Simulation summary

According to DFT-r2SCAN, CdSb$_2$O$_5$ (Pbca, orthorhombic) has a formation energy of -1.45 eV/atom. According to DFT-r2SCAN, CrNbSi (P-62m, hexagonal) has a formation energy of -0.46 eV/atom. According to r2SCAN+rVV10, Cu$_3$BaS$_3$ (Pnma, orthorhombic) has a formation energy of -0.88 eV/atom. According to r2SCAN+U, WBi$_2$O$_6$ (Cmce, orthorhombic) has a formation energy of -1.81 eV/atom. Experimentally, WBi2O6 (Pca21) has a formation enthalpy of -1441 kJ/mol (oxide-melt solution calorimetry). According to DFT-r2SCAN, InSiS$_3$ (P-31m, trigonal) has a formation energy of -0.72 eV/atom. At the r2SCAN+rVV10 level, AsSCl (P2$_1$/c, monoclinic) shows a formation energy of -0.49 eV/atom. According to r2SCAN+rVV10, ScYSrTe$_4$ (Pnma, orthorhombic) has a formation energy of -1.70 eV/atom. At the DFT-r2SCAN level, FeMn$_3$Ge$_2$ (Amm2, orthorhombic) shows a formation energy of -0.09 eV/atom. At the DFT-r2SCAN level, rock salt SrS (Fm-3m, cubic) shows a formation energy of -2.46 eV/atom. When it is measured, the formation enthalpy is -472.4 kJ/mol (298 K). At the r2SCAN+U level, VMn$_2$SbO$_6$ (Pnma, orthorhombic) shows a formation energy of -2.06 eV/atom. According to DFT-PBEsol, Hf3Fe2Si3 (Cmcm) has a formation energy of -0.83 eV/atom. At the DFT-r2SCAN level, TaGe (P2$_1$3, cubic) shows a formation energy of -0.32 eV/atom. At the DFT-r2SCAN level, Sn$_3$La$_5$ (P6$_3$/mcm, hexagonal) (no spin) shows a formation energy of -0.82 eV/atom. At the r2SCAN+rVV10 level, TiPb$_3$O$_5$ (P2$_1$, monoclinic) shows a formation energy of -1.96 eV/atom. According to DFT-r2SCAN, Th$_2$GeN$_2$ (I4/mmm, tetragonal) has a formation energy of -1.43 eV/atom. At the DFT-r2SCAN level, YFe4Si2 (Pnnm) (no spin) shows a formation energy of -0.10 eV/atom. At the r2SCAN+rVV10 level, Ag$_2$KTe$_2$ (P2$_1$/m, monoclinic) shows a formation energy of -0.46 eV/atom. According to r2SCAN+rVV10, CsPOS$_2$ (Immm, orthorhombic) has a formation energy of -1.36 eV/atom. At the DFT-r2SCAN level, Zr5CdPb3 (P63/mcm) shows a formation energy of -0.36 eV/atom. At the DFT-PBEsol level, CoMoB (Pnma, orthorhombic) shows a formation energy of -0.51 eV/atom. According to DFT-r2SCAN, NbYGe (P4/nmm, tetragonal) has a formation energy of -0.76 eV/atom. At the r2SCAN+rVV10 level, Cu2ZnSiTeS3 (P1) shows a formation energy of -0.52 eV/atom. According to DFT-r2SCAN, Al$_8$Fe$_4$Zr (I4/mmm, tetragonal) has a formation energy of -0.38 eV/atom. At the DFT-r2SCAN level, GaY$_3$Te$_2$ (C2/m, monoclinic) shows a formation energy of -1.33 eV/atom.